Q: What does GGA-PBEsol give for fcc Al?
A: The density of states within about 0.4 eV of the Fermi level is 0.418 states/eV per atom.

Task: estimate the GGA-PBE result for Au₃Mo in Fm-3m, cubic (remark: not the ground state; doubtful).
Answer: density of states within about 0.4 eV of the Fermi level 0.976 states/eV per atom and spin polarisation near the Fermi level 38.72 %

Q: What does r²SCAN give for face-centered cubic Pd (remark: doubtful)?
A: The density of states within about 0.4 eV of the Fermi level is 1.547 states/eV per atom.

Q: What does vdW-DF-cx give for D022 Al₃Ta in I4/mmm, tetragonal?
A: The density of states within about 0.4 eV of the Fermi level is 0.190 states/eV per atom.

Q: What does LDA (VWN) give for Al₄Rh₃Ni in Im-3m, cubic?
A: The density of states within about 0.4 eV of the Fermi level is 0.440 states/eV per atom.

Task: estimate the GGA-PBEsol result for rock-salt YSb (remark: doubtful).
Answer: density of states within about 0.4 eV of the Fermi level 0.153 states/eV per atom

Task: estimate the r²SCAN result for WTa in P4/nmm, tetragonal ((4,4) superlattice).
Answer: density of states within about 0.4 eV of the Fermi level 0.645 states/eV per atom

Q: What does GGA-PBEsol give for B2 AlRh in Pm-3m, cubic (remark: doubtful)?
A: The density of states within about 0.4 eV of the Fermi level is 0.287 states/eV per atom.

Task: estimate the GGA-PBEsol result for rock-salt CdO (remark: doubtful).
Answer: density of states within about 0.4 eV of the Fermi level 0.048 states/eV per atom

Task: estimate the GGA-PBEsol result for NbAu7 in Im-3m (remark: doubtful).
Answer: density of states within about 0.4 eV of the Fermi level 0.989 states/eV per atom

Q: What does r2SCAN+rVV10 give for Rh in Fm-3m?
A: The density of states within about 0.4 eV of the Fermi level is 1.315 states/eV per atom.

Q: What does optB88-vdW give for PtAu in P4/mmm (remark: doubtful)?
A: The density of states within about 0.4 eV of the Fermi level is 0.800 states/eV per atom.

Task: estimate the GGA-PBEsol result for face-centered cubic Li.
Answer: density of states within about 0.4 eV of the Fermi level 0.476 states/eV per atom, Drude plasma energy (mean over directions) 6.649 eV and resistivity times mean free path, ρλ (mean over directions) 9.365 10⁻¹⁶ Ω m²
Experiment gives Li (Im-3m) a plasma energy of 6.4 eV (Drude fit to optical data).

Task: estimate the GGA-PBEsol result for Pb₃Sr₅ in I4/mmm, tetragonal (remark: doubtful).
Answer: density of states within about 0.4 eV of the Fermi level 0.625 states/eV per atom

Task: estimate the GGA-PBEsol result for SnSi2 in I41/amd.
Answer: density of states within about 0.4 eV of the Fermi level 0.323 states/eV per atom and highest zone-centre vibration of the computed cell 351.7 cm⁻¹

Task: estimate the r2SCAN+D3(BJ) result for purple plague (Al₂Au) in Fm-3m, cubic.
Answer: density of states within about 0.4 eV of the Fermi level 0.289 states/eV per atom

Task: estimate the LDA result for Nb₃ZrC₄ in Pm-3m, cubic.
Answer: density of states within about 0.4 eV of the Fermi level 0.328 states/eV per atom

Q: What does revPBE give for B2 RuAl in Pm-3m?
A: The density of states within about 0.4 eV of the Fermi level is 0.745 states/eV per atom.

Q: What does GGA-PBEsol give for Cu₃Li in Pm-3m, cubic?
A: The density of states within about 0.4 eV of the Fermi level is 0.286 states/eV per atom, the shear modulus (Hill average) is 43.81 GPa, the Young's modulus (Hill average) is 115.9 GPa, the highest zone-centre vibration of the computed cell is 436.0 cm⁻¹, the energy of mixing from Li and Cu in the Fm-3m structure is -9.211 meV/atom and the Poisson's ratio (Hill average) is 0.323.

Q: What does GGA-PBEsol give for fcc Ca in Fm-3m, cubic?
A: The density of states within about 0.4 eV of the Fermi level is 1.172 states/eV per atom, the shear modulus (Hill average) is 7.91 GPa, the Young's modulus (Hill average) is 20.69 GPa, the elastic constant C11 is 22.62 GPa, the elastic constant C12 is 15.65 GPa and the elastic constant C44 is 13.56 GPa.
Measurements on it find a shear modulus of 7.38 GPa, a Young's modulus of 20 GPa (fcc), a C11 of 27.8 GPa (inelastic neutron scattering), a C12 of 18 GPa and a C44 of 14 GPa (single crystal).

Q: What does revTPSS give for Al₄Ni₃Co in Im-3m, cubic?
A: The density of states within about 0.4 eV of the Fermi level is 0.456 states/eV per atom and the spin polarisation near the Fermi level is -12.91 %.

Q: What does GGA-PBEsol give for AgFe in P4/mmm, tetragonal?
A: The density of states within about 0.4 eV of the Fermi level is 0.910 states/eV per atom, the spin polarisation near the Fermi level is -66.89 % and the largest spin moment on one atom is 2.799 μB.

Q: What does LDA give for bcc Ta?
A: The density of states within about 0.4 eV of the Fermi level is 1.249 states/eV per atom.

Task: estimate the WC+SOC result for PtAg₃ in Pm-3m, cubic.
Answer: density of states within about 0.4 eV of the Fermi level 0.349 states/eV per atom